Calculated properties

According to r²SCAN+rVV10, C44H24N4 (P-1) has a Bader volume averaged over C sites of 10.4 Å^3, a Bader volume averaged over H sites of 6.7 Å^3 and a Bader volume averaged over N sites of 22.4 Å^3. According to DFT (r2SCAN), tetragonal AgNi4Sc5 (P4/mmm, No. 123) has a perceptual lightness L* of 65, an a* value of 6, a b* value of -1 and a chroma C* of 6. At the DFT (r2SCAN) level, MnB4 (Immm) shows a mean atomic volume of 7.3 Å^3/atom. Experimentally, MnB4 (C2/m) has a volume of 7.33 Å³/atom (diffraction). At the DFT (r2SCAN) level, RaPb3O4 (P-62c) shows a mean atomic volume of 21.9 Å^3/atom.